Computed values

| Formula | Symmetry | Theory | Shear modulus [GPa] | Young's modulus [GPa] | experiment |
|---|---|---|---|---|---|
| BaN₂Sn | R-3m, #166 | r²SCAN+rVV10 | 58 | 151 | - |
| ClHfK₂Te₂ | P-3m1, #164 | r²SCAN+rVV10 | 20 | 50 | - |
| Ta4Nb2C5 | C2/m | r²SCAN | 179 | 440 | - |
| CuGaGe₂P₄ | I-4, #82 | r²SCAN+rVV10 | 60 | 149 | - |
| AgGe₂O₁₂Sc₂Sr₂V | I4₁/acd, #142 | GGA-PBEsol | 53 | 137 | - |
| CoReN2 | P63/mmc | r²SCAN | 85 | 230 | - |
| Hg₃SSe₂ | C2, #5 | r²SCAN+rVV10 | 14 | 36 | - |
| Al₃Ca₂MgPSi₃ | Pm, #6 | r²SCAN | 49 | 117 | - |
| L12 TiNi3 | Pm-3m | r²SCAN | 107 | 276 | - |
| B₄Gd₂IrMn | P2₁/m, #11 | r²SCAN+rVV10 | 114 | 278 | - |
| OY | R-3m, #166 | r²SCAN | 52 | 135 | - |
| Ba₂InNaTe₃ | R3m, #160 | r²SCAN+rVV10 | 9 | 23 | - |
| CaO₈Re₂ | P-3, #147 | r²SCAN | 16 | 39 | - |
| AlGa₂Ni₂ | P-3m1, #164 | r²SCAN | 83 | 209 | - |
| Nb₂O₆TaY | C222₁, #20 | r²SCAN | 110 | 272 | - |
| Sc₂Sn₃Te₆ | C2/m, #12 | r²SCAN+rVV10 | 27 | 67 | - |
| Ge9O3N10 | P63 | r²SCAN | 68 | 169 | - |
| Co17P8 | Fm-3m | r²SCAN | 125 | 319 | - |
| cubic O₄SnW | - | r²SCAN | 17 | 40 | - |
| AgB₂CuS₄ | I-4, #82 | r²SCAN+rVV10 | 45 | 118 | - |
| alpha-quartz SiO2 | P3121 | r²SCAN | 44 | 96 | shear modulus = 44.3 GPa (295 K, Voigt-Reuss-Hill average of measured elastic constants), Young's modulus = 76 GPa (quartz, single crystal, whisker, along whisker axis) |
| Be5Te4Se | I-4 | r²SCAN+rVV10 | 45 | 110 | - |
| La₂Ni₂O₁₂PbRu₂Sr | P1, #1 | r²SCAN | 65 | 171 | - |
| NOsW₂ | P-6m2, #187 | r²SCAN | 194 | 498 | - |
| Cs2CuNbTe4 | Fddd | r²SCAN | 6 | 15 | - |
| Cu₂Dy₂Ge₃ | Cmcm, #63 | r²SCAN | 69 | 171 | - |
| MgNi2Pb | Fm-3m | r²SCAN | 37 | 100 | - |
| Cu₈O₈Pb₃Zn | P2/c, #13 | r²SCAN+U | 20 | 54 | - |
| AlGa₄Ir₃ | P-4n2, #118 | r²SCAN | 79 | 208 | - |
| Ba₂O₃Pd | Immm, #71 | r²SCAN | 47 | 122 | - |
| Ag₂LiRb₃Si₃Te₉ | P2₁3, #198 | r²SCAN+rVV10 | 3 | 9 | - |
| MgMnB4 | Pbam | r²SCAN | 169 | 392 | - |